Computed values

At the r2SCAN, against HSE06's band edges level, a Mn atom occupying a Si lattice site (MnSi) in 4H-silicon carbide shows a donor energy level below the bottom of the conduction band of 1.67 eV, an acceptor transition level relative to the valence band maximum of 1.94 eV and a distance of the deepest charge transition level from the closer band edge of 1.47 eV.

According to r²SCAN, Y15ZrSi16 (Cmm2, orthorhombic) has a theoretical density of 4.54 g/cm³, an E_hull (compound itself excluded from the hull) of 12 meV/atom, a cohesion energy of 5.34 eV atom⁻¹ and a DOS(E_F) of 0.43 per eV per atom.

According to r²SCAN, the (310) surface of La3Bi5O12 (I-43m) has a surface formation energy of 0.8 J m-2.

According to r2SCAN+rVV10, the (100) surface of Cu2HfSe3 (C2/m) has a surface formation energy of 0.5 J m-2.

According to r²SCAN, Ca2CeO4 (Pbam, orthorhombic) has an electron band mass of 24.12 m_0.

According to r²SCAN, CuTe2 (Pa-3) has a shear modulus of 23 GPa and a Young's modulus E of 60 GPa.

According to r²SCAN, Ba2CoO4 (I4/mmm, tetragonal) has a cell volume per atom of 15 A^3/atom. Measurements on Ba2CoO4 (P21/c) find a volume of 16.64 Å³/atom (293 K, diffraction).

At the r2SCAN+U level, α-manganese sesquioxide (Pbca, orthorhombic) shows an incompressibility of 175 GPa. Experiment gives Mn2O3 (Ia-3) a bulk modulus of 169.1 GPa (powder, synchrotron X-ray diffraction in a diamond anvil cell).

According to r²SCAN, Cd5TeS4 (I-4, tetragonal) has an optical dielectric constant calculated with r2SCAN of 5.98.

According to the study of a defect (r2SCAN, against HSE06's band edges), an As atom occupying an O lattice site (AsO) in tetragonal barium peroxide has a defect formation energy E_f (E_F at midgap, most favorable chemical potentials) of 7.47 eV.

According to r2SCAN+rVV10, HfTeSe (P21/m, monoclinic) has a cell volume per atom of 29 A^3/atom.

At the r2SCANh level, TiV2O4 (P-1, triclinic) shows a maximum atomic magnetic moment μ_max of 1.94 μ_B, a saturation magnetisation μ_0M_s of 0.00 T and a magnetic energy difference ΔE = E_other − E_FM (lowest-energy other order) of -64 meV per magnetic atom.

At the r²SCAN level, Cu2CdSiSe4 (I-42m, tetragonal) shows a cell volume per atom of 22 A^3/atom.

At the r2SCAN+rVV10 level, ZnAsS3 (C2/m) shows a formation energy from the elements of -0.3 eV atom⁻¹.

According to r2SCAN+U, Li2Ni3SnO8 (C2/m, monoclinic) has a cell volume per atom of 10 A^3/atom.

At the r²SCAN level, Ti2NbGa (Cmcm, orthorhombic) shows a formation energy from the elements of -0.4 eV atom⁻¹.